1. CaFeCrO₄ (Pnma, No. 62): r2SCAN+U theoretical density 4.81 g/cm3, formation energy with respect to competing phases -3 meV atom⁻¹
2. CrCO₃ (P2₁/m, No. 11): r2SCAN+U theoretical density 3.47 g/cm3, formation energy with respect to competing phases 179 meV atom⁻¹
3. half-Heusler HfPtSn: PBE E_f -0.96 eV/atom
4. Cu2ZnSnS4 (I-4): PBE E_f -0.47 eV/atom [experimental value: formation enthalpy -468 kJ/mol (at 298 K, by reaction calorimetry from simple sulphides)]